Simulation summary

Crystal & Space group & System & Method & Remark & Result & observed \\
\hline
trigonal Al$_{3}$P$_{2}$As & P3m1, trigonal & - & PET-OMat-S (machine-learned potential) & without LO-TO splitting & maximum zone-center phonon frequency (no LO-TO splitting) 427 cm-1 & - \\
tetragonal Ga$_{2}$FeTe$_{4}$ & P$\bar{4}$2m, tetragonal & [001] axis strained uniaxially by -2.4% & HISS & not the ground state & theoretical VBM–CBM gap 1.25 eV & - \\
LaPd4Ag2 & I4/mmm & - & SCAN & doubtful: it includes the strain energy of another functional's geometry & formation energy per atom -0.47 eV/atom & - \\
Y4PSb3 & Cmmm & - & LDA & - & electronic density of states near the Fermi level (within about 0.2 eV) 0.146 states/eV per atom & - \\
Ca2AgCd & Fm-3m & - & HSE12s & - & lowest zone-centre optic mode frequency (negative when imaginary) 55.58 cm-1 & - \\
monoclinic ordered Mg$_{0.5}$Cd$_{0.5}$Te$_{0.5}$S$_{0.5}$ & Pm, monoclinic & - & PBEsol & - & max. Γ phonon freq. (computed cell) 335.9 cm-1; energy relative to the composition-weighted average of MgCdTe$_{2}$ and MgCdS$_{2}$ in their Pm forms 11.12 meV/atom & - \\
orthorhombic AlAuO$_{2}$ & Pna2$_{1}$, orthorhombic & - & PBEsol & - & atomic volume 15.4 Å^3/atom & - \\
PbSi3CGe3 & R3m & - & HSE06 & - & theoretical VBM–CBM gap 0.00 eV & - \\
tetragonal Al$_{2}$Cu$_{5}$Au & I4/mmm, tetragonal & - & HSE06 & - & theoretical VBM–CBM gap 0.00 eV & - \\
hexagonal Ga$_{2}$CuAgO$_{4}$ & P$\bar{6}$m2, hexagonal & under 3 GPa & r2SCAN+D3(BJ) & - & atomic volume 11.3 Å^3/atom & - \\
orthorhombic Sc$_{2}$CsF$_{7}$ & Cmmm, orthorhombic & - & LDA & doubtful: it includes the strain energy of another functional's geometry & formation energy per atom -4.00 eV/atom & - \\
tetragonal ZnCuMg$_{4}$ & I422, tetragonal & - & HSE12 & - & atomic volume 19.1 Å^3/atom & - \\
rhombohedral ordered Sb$_{2}$S$_{1.5}$Se$_{0.5}$Te & R3m, rhombohedral & +3.6% shear deformation between [11$\bar{2}$0] and [1$\bar{1}$00] & r2SCAN+D3(BJ)-ATM & - & energy difference ΔE with respect to the unstrained lattice 2.642 meV/atom; shear stress component 0.849 GPa & - \\
cubic NbAlO$_{4}$ & F$\bar{4}$3m, cubic & - & G0W0+BSE & - & ground-state direct-exciton binding energy 2.892 eV; energy of the lowest optically active exciton 5.409 eV; refractive index at λ = 589 nm from the Bethe–Salpeter equation 1.574 & - \\
rhombohedral Sn$_{2}$AlCuO$_{6}$ & R3, rhombohedral & - & PBEsol & - & Voigt–Reuss–Hill shear modulus 73.26 GPa; modulus of elasticity (Hill average) 192.1 GPa; C11 315.5 GPa; C12 154.5 GPa; C13 96.23 GPa; C33 234.9 GPa & - \\
LiTaIrAl & F-43m & - & WC & - & theoretical direct band gap 1.289 eV & - \\
trigonal InGeSbI$_{6}$ & P312, trigonal & - & SevenNet-0 (machine-learned potential) & - & formation energy per atom -0.53 eV/atom & - \\
cubic CeO$_{2}$ & - & (001) in-plane biaxial strain of +2% & r2SCAN & - & theoretical direct band gap 2.104 eV & unstrained CeO2 (fluorite, Fm-3m): smallest direct gap 3.37 eV (powder, diffuse reflectance) \\
orthorhombic Hf$_{3}$SeS$_{2}$ & Cmcm, orthorhombic & - & PBEsol & - & longitudinal sound speed in the polycrystalline material 5.077 km/s; speed of sound (shear waves, polycrystal) 2.966 km/s; Debye temperature from elastic constants 379.3 K & - \\
triclinic ScInLi$_{2}$Se$_{3}$S & P1, triclinic & - & PBEsol & - & static relative permittivity 8.6 & - \\
CaF2 & Fm-3m & - & AFQMC & - & cohesive energy of the solid 5.449 eV/atom & cohesive energy 1549 kJ/mol (atomization energy of the solid, per formula unit) \\
CoFBr & P21/m & on the lattice of CoFCl & HSE06 & - & theoretical VBM–CBM gap 3.13 eV & - \\
trigonal CrWSi$_{2}$C$_{4}$ & P3m1, trigonal & cell parameters taken from WMoSi$_{2}$C$_{4}$ & HSE06 & - & electronic density of states near the Fermi level (within about 0.2 eV) 0.162 states/eV per atom; spin polarisation in the vicinity of the Fermi level 63.64 %; maximum site-projected spin moment 2.360 μB & - \\
trirutile-type Bi$_{2}$MgO$_{6}$ & - & (001) in-plane biaxial strain of +0.5% & PET-OMat-S (machine-learned potential) & - & energy difference ΔE with respect to the unstrained lattice 0.385 meV/atom; half-trace of the in-plane stress tensor (compression negative) 0.908 GPa & - \\
tetragonal Rh$_{4}$VMg$_{3}$ & P4/mmm, tetragonal & - & PBEsol & - & electronic density of states near the Fermi level (within about 0.2 eV) 0.317 states/eV per atom; Voigt–Reuss–Hill shear modulus 75.87 GPa; modulus of elasticity (Hill average) 195.9 GPa; C11 274.1 GPa; C12 94.31 GPa; C13 113.5 GPa & - \\
B3PAsSb & P3m1 & at 4 GPa & GW (G₀W₀@PBEsol) & - & theoretical VBM–CBM gap 1.00 eV & - \\
hexagonal AlAu$_{2}$Zr & P6$_{3}$/mmc, hexagonal & - & rev-vdW-DF2 & - & electronic density of states near the Fermi level (within about 0.2 eV) 0.526 states/eV per atom & - \\
tetragonal NbTbSi & P4/nmm, tetragonal & - & PET-OMat-S (machine-learned potential) & - & atomic volume 21.1 Å^3/atom & - \\
tetragonal GdAsO$_{4}$ & I4$_{1}$/amd, tetragonal & - & PBEsol+U+SOC & - & theoretical VBM–CBM gap 3.88 eV & - \\
tetragonal ordered In$_{0.5}$Ga$_{0.5}$As$_{0.5}$Sb$_{0.5}$ & P4mm, tetragonal & - & HSE06 & - & theoretical VBM–CBM gap 0.00 eV & - \\
tetragonal Sn$_{2}$MgBeSb$_{4}$ & I$\bar{4}$2m, tetragonal & - & r2SCAN & without LO-TO splitting & maximum zone-center phonon frequency (no LO-TO splitting) 455 cm-1 & - \\
cubic Au$_{2}$Sb & Fm$\bar{3}$m, cubic & - & LAK & - & atomic volume 25.1 Å^3/atom & - \\